First-principles data

cotunnite-type CaF₂ by DFT-PBEsol → a-axis lattice constant 5.902 angstrom, cell parameter along the b axis 3.561 angstrom, lattice parameter c 6.949 angstrom, density 3.551 g/cc, average nearest-neighbor distance ⟨dNN⟩ 2.299 angstrom, minimum interatomic distance 2.284 angstrom; vs measured: a = 6.018, b = 3.614, c = 7.023 Å (single crystal, single-crystal X-ray diffraction, on the paper's own axes); CaF2 (fluorite, Fm-3m): density = 3.2 g/cm³ (colorless)
vanadium aluminum antimonide (V₆AlSb) [Pm3̄], neutral vanadium on the antimony site, supercell size: 32 atoms by DFT-PBEsol → density of states within about 0.4 eV of the Fermi energy 1.271 states/eV per atom
InAl₂P₂As [P3m1] by SevenNet-0 (machine-learned potential) → C44 26.93 GPa
Bi2Sb2Se3S3 [Cm], sheet, 2 layers by PBE+D3(BJ) (remark: doubtful) → IP 5.68 eV